Simulation summary

| formula | space group | system | expt. | theory | remark | result |
|---|---|---|---|---|---|---|
| CaYZn$_4$ | F$\bar{4}$3m | - | - | DFT (PBEsol) | - | calculated E$_g$ 0.00 eV |
| NaMnSb | P4/nmm | -1.5% uniaxial strain along [100], other dimensions held | - | r2SCAN meta-GGA | - | total magnetic moment per atom 0.00 μ_B/atom |
| RbAlSbH | P3m1 | - | - | DFT (PBEsol) | - | lowest zone-centre optic mode frequency (negative when imaginary) 73.63 1/cm; average electronic part of the relative permittivity 7.272; isotropically averaged refractive index n(λ → ∞) 2.697; birefringence (n$_e$ − n$_o$) -0.731 |
| ZnSiAsP | I2$_1$2$_1$2$_1$ | - | - | r2SCAN meta-GGA | - | static dielectric constant ε$_0$ 11.9 |
| WP$_2$ (tungsten diphosphide) | Cmc2$_1$ | +2% biaxial strain in the (001) plane | - | r2SCAN+SOC | - | density of states N(E) averaged over approximately E$_F$ ± 0.2 eV 0.192 states/eV per atom; strain energy 14.86 meV/atom; mean in-plane normal stress in the tension-positive convention 7.771 GPa |
| BaZnO$_2$ (barium zincate) | Cmcm | -1% biaxial strain in the (010) plane | unstrained BaZnO2 (P3121): volume = 17.00 Å³/atom (diffraction) | rigid-ion Morse (force field) | - | volume 15.3 A^3/atom |
| KMgBi | P4/nmm | at 2 GPa | KMgBi (P4/nmm) at ambient pressure: band gap = 0.02 eV (single crystal, 5.2 K, scanning tunnelling spectroscopy) | HSE06 hybrid DFT | - | calculated minimum vertical band gap 1.237 eV |
| SrMgIrGa | R3m | - | - | r2SCAN+SOC | - | volume 23.6 A^3/atom |
| Be4CdTe5 | I-4m2 | - | - | DFT (PBEsol) | - | hole eff. mass (directional harmonic avg.) 0.312 m_e; G$_H$ 31.32 GPa; Hill Young's modulus E$_H$ 79.17 GPa; single-crystal elastic constant C11 102.7 GPa; single-crystal elastic constant C12 21.52 GPa |
| TiAl$_2$ | P6$_2$22 | - | - | HSE06 hybrid DFT | - | lowest zone-centre optic mode frequency (negative when imaginary) -105.6 1/cm |
| V$_2$MoO$_8$ | Cmm2 | -1.5% uniaxial strain along [010] | - | DFT (PBEsol) | - | calculated E$_g$ 0.88 eV |
| MgCd$_5$S$_6$ | R3 | - | - | r2SCAN meta-GGA | - | static dielectric constant ε$_0$ 8.4 |
| CdI2-type SiS2 | P-3m1 | - | SiS2 (I-42d): volume = 21.34 Å³/atom (diffraction) | DFT-LDA | - | volume 17.5 A^3/atom |
| Be$_4$CdZn$_3$S$_8$ | P3m1 | - | - | DFT (PBEsol) | without LO-TO splitting | highest optical phonon frequency at Γ 631 1/cm |
| orthorhombic barium disilicide | - | - | band gap = 1.3 eV (orthorhombic BaSi2 type, 300 K, indirect) | WC | - | calculated E$_g$ 0.77 eV |
| BeCdHgS$_3$ | P3m1 | - | - | PET-OMat-S (machine-learned potential) | - | G$_H$ 17.97 GPa; Hill Young's modulus E$_H$ 48.86 GPa; single-crystal elastic constant C11 71.34 GPa; single-crystal elastic constant C12 46.35 GPa; single-crystal elastic constant C13 43.06 GPa; single-crystal elastic constant C33 128.9 GPa |
| GdAlTe$_2$ | P1 | - | - | MACE-MPA-0 (machine-learned potential) | - | volume 27.5 A^3/atom |
| Zn4Se3Te | Pmm2 | +1.8% shear strain between [100] and [001] | - | SOGGA11-X | - | calculated minimum vertical band gap 3.917 eV |
| Zr$_2$AlC | P6$_3$/mmc | on the lattice of Ti2AlC | - | HSE06 hybrid DFT | - | calculated E$_g$ 0.00 eV |
| C$_4$F$_{12}$P$_2$ | P$\bar{1}$ | at 1.5 GPa | - | r2SCAN+D3(BJ) | without LO-TO splitting | highest optical phonon frequency at Γ 1194 1/cm |
| Nb$_8$Ni$_3$Ru | C2/m | -3% biaxial strain in the (001) plane | - | r2SCAN+SOC | - | density of states N(E) averaged over approximately E$_F$ ± 0.4 eV 0.949 states/eV per atom; strain energy 22.94 meV/atom; mean in-plane normal stress in the tension-positive convention -7.893 GPa |
| AlNb$_2$Mo$_3$ | P2/m | - | - | HSE06 hybrid DFT | - | volume 16.0 A^3/atom |
| WTiSe$_3$Te | P3m1 | -4.5% biaxial strain in the (0001) plane, other dimensions held | - | r2SCAN-L | - | calculated E$_g$ 0.00 eV |
| Mg2CdHgSe4 | I-4 | - | - | HISS+SOC | - | lowest zone-centre optic mode frequency (negative when imaginary) 45.05 1/cm |
| Zn$_5$AuCu$_2$ | I4/mmm | on the lattice of Pd5AuCu2 | - | HSE12s | - | calculated E$_g$ 0.00 eV |
| La$_2$W$_4$Pb$_3$SiC$_2$ | I4mm | - | - | HISS | - | volume 19.1 A^3/atom |
| VWCu2 | Cmmm | on the lattice of VWIr2 | - | r2SCAN meta-GGA | - | density of states N(E) averaged over approximately E$_F$ ± 0.2 eV 1.025 states/eV per atom; mean Fermi velocity ⟨v$_F$⟩ 2.786 10⁵ m/s; ħω_p (directional average) 4.775 eV; direction-averaged resistivity scaling figure of merit (ρ$_{0λ}$) 8.267 10⁻¹⁶ Ω m² |
| SrLi$_2$GeS$_2$Se$_2$ | C2 | -1% biaxial strain in the (001) plane | - | DFT (PBEsol) | - | static dielectric constant ε$_0$ 10.4 |
| RbNa2H3 | Immm | - | - | HSE06 hybrid DFT | - | calculated minimum vertical band gap 4.199 eV |
| In$_4$AlP$_5$ | I$\bar{4}$m2 | - | - | DFT (PBEsol) | - | conduction-band effective mass 0.08 m_e |
| stannite-type Cu$_2$HgGeS$_4$ | - | +2.25% shear strain between [001] and [110] | unstrained Cu2HgGeS4 (high-temperature orthorhombic, Pmn21): band gap = 1.6 eV | r2SCAN+SOC | - | calculated E$_g$ 0.29 eV |
| C15 TaV2 | Fd-3m | +1.6% biaxial strain in the (111) plane, other dimensions held | - | DFT (PBEsol) | without LO-TO splitting | highest optical phonon frequency at Γ 350 1/cm |